Cs2NaSbF6 (Fm-3m) was studied in r2SCAN+rVV10, where its bulk modulus K equals 42 GPa. manganese fluorosilicate (MnSiF6) (P-31c) was studied in hybrid DFT (HSE06), where its Heyd–Scuseria–Ernzerhof (HSE06) energy gap Eg equals 7.03 eV. Within DFT (r2SCAN), U2NiP2 (P63/mmc) is found to have a heat of formation of -1.1 eV atom⁻¹. Experimentally, NiP2 (C2/c) has a density of 4.62 g/cm³. Within DFT-PBE, NiP2 (Pnma) is found to have a density of 4.42 g/cm³, an energy above the convex hull of competing phases of 60 meV/atom, a cohesive energy of 4.25 eV atom⁻¹ and an electronic DOS g(EF) of 0.14 per eV per atom. Within DFT (r2SCAN), CeScAs (I4/mmm) is found to have a magnetic moment of 0.9 μB per atom. As4Te3 (R-3m) was studied in r2SCAN+rVV10, where its V/N equals 27 Å³/atom. Experimentally, Fe3N (P6322) has a volume of 10.58 Å³/atom (diffraction). Within DFT (r2SCAN), triiron nitride (Fe3N) (C2221) is found to have a V/N of 10 Å³/atom. triclinic copper tungstate was studied in constrained RPA (on PBEsol's bands without spin), where its partially screened Coulomb interaction U of the frontier d bands (cRPA) equals 2.2 eV, its on-site exchange interaction J of the frontier d bands in the constrained random-phase approximation equals 0.27 eV, its U/W (cRPA, frontier d bands) equals 1.49 and its interionic electron-transfer cost normalised to the hopping-induced spread of the orbitals equals 2.61. Within r2SCAN+rVV10, LiMnTe2 (P3m1) is found to have a V/N of 30 Å³/atom. Within DFT (r2SCAN), Co2Ni2Zn (I4/mmm) is found to have a density of 9.03 g/cm³, an energy above the convex hull of competing phases of 38 meV/atom, a cohesive energy of 4.12 eV atom⁻¹ and an electronic DOS g(EF) of 0.57 per eV per atom. Experimentally, Cr2S3 (phase not stated) has a band gap of 0.9 eV. Within DFT (r2SCAN), chromium(III) sulfide (Cr2S3) (P6322) is found to have a calculated Eg of 0.5 eV. Hg3N2 (R-3m) was studied in r2SCAN+D4, where its magnetic moment equals 0.0 μB per atom. ordered LiGaSe1.5S0.5 (Pc) was studied in DFT-PBE, where its magnetic moment equals 0.0 μB per atom. Within DFT (r2SCAN), ZrSnB2 (P3m1) is found to have a magnetic moment of 0.0 μB per atom. In the lab, AlO(OH) (boehmite, Cmcm) shows a formation enthalpy of -1000 kJ/mol (298 K). delta-aluminum oxyhydroxide (Pmn21) was studied in DFT (r2SCAN), where its heat of formation equals -2.5 eV atom⁻¹. Na2BaMg(PO4)2 (P-3) was studied in hybrid DFT (HSE06), where its calculated smallest direct band-gap energy Eg,dir equals 7.37 eV.